{"compound": "W2S3Te", "space_group": "Pmn21", "system": "sheet, 1 layer", "method": "DFT (LDA)", "remark": "doubtful", "electron affinity [eV]": 3.4}
{"compound": "L12 Ni₃Si", "method": "DFT-PBEsol", "lattice constant a [Å]": 3.462, "measured": "a = 3.5 Å (L1_2)"}
{"compound": "CoP", "space_group": "Pnma", "system": "Ni substituting for Co, 1 in 16", "method": "DFT (LDA)", "density of states within about 0.4 eV of the Fermi level [states/eV per atom]": 0.510}
{"compound": "tetragonal Si₅C", "space_group": "I4̄m2, #119", "system": "P substituting for Si (site 2 of 3), site fraction 1/45", "method": "SevenNet-l3i5 (machine-learned potential)", "remark": "doubtful: it relaxed to a cell whose proportions differ from the given one's by over 8%", "substitution energy [eV]": -0.3}
{"compound": "alpha-SnCsI₃", "method": "revPBE", "remark": "doubtful: it includes the strain energy of another functional's geometry", "formation energy [eV/atom]": -1.0}
{"compound": "rhombohedral CoFeSc₂O₆", "space_group": "R3, #146", "method": "DFT-PBEsol", "remark": "doubtful", "hole mass (harmonic mean over directions) [m_e]": 3.323}
{"compound": "NbW3S2Se6", "space_group": "P1", "system": "neutral O interstitial, 24-atom cell, from the pure elements", "method": "DFT (r2SCAN)", "remark": "doubtful: it includes the strain energy of another functional's geometry", "formation energy [eV]": 0.0}
{"compound": "monoclinic Hf₃ZrO₈", "space_group": "C2/m, #12", "method": "optB88-vdW", "calculated band gap [eV]": 3.6}
{"compound": "rhombohedral SnPb₄Se₃Te₂", "space_group": "R3m, #160", "method": "MACE-MPA-0 (machine-learned potential)", "shear modulus (Hill average) [GPa]": 20.88, "Young's modulus (Hill average) [GPa]": 53.62, "elastic constant C11 [GPa]": 68.77, "elastic constant C12 [GPa]": 24.31, "elastic constant C13 [GPa]": 32.49, "elastic constant C33 [GPa]": 56.19}
{"compound": "4H-ZnS", "space_group": "P63mc", "system": "(10-10) surface, 10.0 Å film", "method": "PBEsol+D3", "ionization energy [eV]": 5.9, "measured": "ZnS (phase not stated): ionisation energy 7.5 eV"}
{"compound": "monoclinic Ge₃C₂", "space_group": "Cm, #8", "method": "PET-OMat-S (machine-learned potential)", "formation energy [eV/atom]": 0.6}
{"compound": "monoclinic TiHfO₄", "space_group": "Cm, #8", "system": "Nb substituting for Ti (6-fold site), doped with 25% niobium", "method": "PBEsol+U", "net spin moment of the cell [μB]": 1, "largest spin moment on one atom [μB]": 0.430}
{"compound": "TaSi2", "space_group": "I4/mmm", "system": "(001) surface, 12.2 Å film", "method": "DFT-PBEsol", "calculated band gap [eV]": 0.0, "measured": "bulk TaSi2 (P6422): band gap 0 eV (a metal, no gap)"}
{"compound": "monoclinic B₂PN", "space_group": "Cm, #8", "method": "GFN1-xTB (tight binding)", "mean electron effective mass [m_e]": 0.64}
{"compound": "ScAlN2", "space_group": "P4/mmm", "method": "LDA (VWN)", "calculated smallest direct gap [eV]": 0.558}
{"compound": "polar orthorhombic HfO₂(100) surface", "space_group": "Pca2₁, #29", "system": "film thickness 10.4 Å", "method": "DFT-PBE", "ionization energy [eV]": 7.1}